[DFT-PBE] rock-salt zirconium mononitride: density of states within about 0.2 eV of the Fermi energy = 0.337 states/eV per atom, average v_F = 10.10 10⁵ m/s
[DFT-PBE] HfFeAl (space group Amm2): cell parameter a = 8.286 Å, b = 5.121 Å, unit-cell edge length c = 8.779 Å
[DFT-PBEsol] YRe₂SiC (space group Cmcm): density of states within about 0.2 eV of the Fermi energy = 0.443 states/eV per atom
[DFT-PBE] Zn₂SSe (space group P3m1): ρ = 4.587 g/cm³, mean nearest-neighbor separation = 2.391 Å, cell parameter a = 3.948 Å, unit-cell edge length c = 6.485 Å, ⟨d_NN⟩ (Zn site, 4-fold coordination) = 2.423 Å
[DFT-PBEsol] CoNiGeSi (space group P4mm): cell parameter a = 3.155 Å, unit-cell edge length c = 4.778 Å, ρ = 7.621 g/cm³, mean nearest-neighbor separation = 2.353 Å, shortest Co nearest-neighbour distance = 2.371 Å, largest Co–ligand distance in the first coordination shell = 2.706 Å
[AM05] NaVS₂ (space group P-3m1): total magnetic moment per atom = 0.50 μB/atom
[LAK] CsCl-type CuZr, -0.5% uniaxial strain along [110]: density of states within about 0.2 eV of the Fermi energy = 1.458 states/eV per atom, average v_F = 2.738 10⁵ m/s
[PBE+U] BaSrVO₄ (space group Pna2₁): highest spin magnetic moment among all atomic sites = 0.960 μB
[DFT-PBEsol] Sn2Si3Ge5 (space group C2), -1% uniaxial strain along [100]: strain-induced change in total energy = 0.823 meV atom⁻¹, axial stress under uniaxial loading (tensile positive) = -1.040 GPa
[DFT-PBE] NbIr₆Ge₆ (space group P6/mmm): density of states within about 0.4 eV of the Fermi energy = 0.416 states/eV per atom
[DFT-PBE] Ti₇NiSi₈ (space group Cm), +1.6% biaxial strain in the (100) plane, other dimensions held: density of states within about 0.4 eV of the Fermi energy = 0.556 states/eV per atom, strain-induced change in total energy = 7.333 meV atom⁻¹, mean in-plane stress (negative in compression) = 4.709 GPa
[HSE06@PBE] Zr₂N₂O (space group I4/mmm), at 4.5 GPa: calculated E_g (direct) = 3.342 eV
[DFT (LDA)] Zn₃GeO₄ (space group R3m): volume per atom = 11.8 Å³/atom
[DFT-PBE] WGeO4 (space group I-4m2): volume per atom = 14.3 Å³/atom
[HSE06@PBE] HfGe₃O₈ (space group Cmmm), -1.2% biaxial strain in the (001) plane: calculated bandgap = 3.89 eV
[DFT-PBE] low-cristobalite aluminium phosphate: volume per atom = 15.8 Å³/atom; vs expt.: AlPO4 (P3121): volume 12.86 Å³/atom (diffraction)
[PBE+D3(BJ)] MgZnO₂ (space group Pmma), -2% biaxial strain in the (100) plane: frequency of the lowest Γ-point optical mode (negative values denote imaginary frequencies) = 72.27 cm-1, average high-frequency dielectric constant = 3.711
[DFT-PBE] cubic calcium titanium oxide (space group Pm-3m): ρ = 3.848 g/cm³, mean nearest-neighbor separation = 2.104 Å, cell parameter a = 3.886 Å, ⟨d_NN⟩ (Ca site, 12-fold coordination) = 2.748 Å; vs expt.: a = 3.897 Å (cubic perovskite, high-temperature phase, above 1634 K); CaTiO3 (perovskite, Pnma): density 4.03 g/cm³ (293 K)
[revPBE] Ca₄ZnO₅ (space group I4/m) (remark: doubtful): direction-averaged hole mass m_h (harmonic mean) = 1.038 m_0
[DFT-PBEsol] alpha-Ti (space group P63/mmc), +2.25% uniaxial strain along [0001]: density of states within about 0.2 eV of the Fermi energy = 1.085 states/eV per atom, average v_F = 2.696 10⁵ m/s, strain-induced change in total energy = 3.895 meV atom⁻¹, axial stress under uniaxial loading (tensile positive) = 3.321 GPa
[DFT-PBEsol] Sr₂InMnO₅F (space group Pmmm) (remark: not the ground state): ρ = 5.778 g/cm³, mean nearest-neighbor separation = 2.077 Å, cell parameter a = 3.952 Å, b = 4.040 Å, unit-cell edge length c = 7.992 Å, ⟨d_NN⟩ (In site, 6-fold coordination) = 2.052 Å
[SevenNet-0 (machine-learned potential)] Ti2Si3C5 (space group P3m1): isotropic shear modulus μ (Hill approximation) = 59.86 GPa, Young's modulus (Voigt–Reuss–Hill average) = 164.1 GPa, C11 = 322.6 GPa, C12 = 148.4 GPa, C13 = 144.5 GPa, C33 = 383.4 GPa
[PET-MAD-S 1.6+D3(BJ) (machine-learned potential)] GeSiO₄ (space group P2₁/c), +0.75% uniaxial strain along [001]: volume per atom = 8.5 Å³/atom
[DFT-PBE] ScAlTe₂H₂ (space group Pmm2): volume per atom = 18.1 Å³/atom
[DFT-PBE] TaW3 (space group Fm-3m): frequency of the lowest Γ-point optical mode (negative values denote imaginary frequencies) = 172.9 cm-1
[PET-MAD-S 1.6 (machine-learned potential)] Ti₄TaW₃C₄ (space group Cm): frequency of the lowest Γ-point optical mode (negative values denote imaginary frequencies) = 129.8 cm-1
[SevenNet-l3i5 (machine-learned potential)] VWTi₂O₈ (space group Pmmm) (remark: doubtful: it relaxed to a cell whose proportions differ from the given one's by over 8%; without LO-TO splitting): highest Γ-point phonon frequency = 708 cm-1
[Stillinger-Weber (force field)] WSSe, two-dimensional crystal, +1.6% biaxial strain in its plane: frequency of the lowest Γ-point optical mode (negative values denote imaginary frequencies) = 200.9 cm-1
[LAK] La-123 (Ba₂LaCu₃O₇) (space group Pmmm) (remark: doubtful: it includes the strain energy of another functional's geometry): formation energy per atom = -2.13 eV/atom
[MACE-MPA-0 (machine-learned potential)] titanium monosilicide (TiSi) (space group Cmmm), -1% uniaxial strain along [010]: frequency of the lowest Γ-point optical mode (negative values denote imaginary frequencies) = 153.7 cm-1
[PBE+U] YCr2CdO6 (space group Pm): highest spin magnetic moment among all atomic sites = 2.900 μB
[DFT-PBE] Li₃Te₄TaO₁₂ (space group P1), -2.25% biaxial strain in the (001) plane, other dimensions held (remark: doubtful): strain-induced change in total energy = 3.644 meV atom⁻¹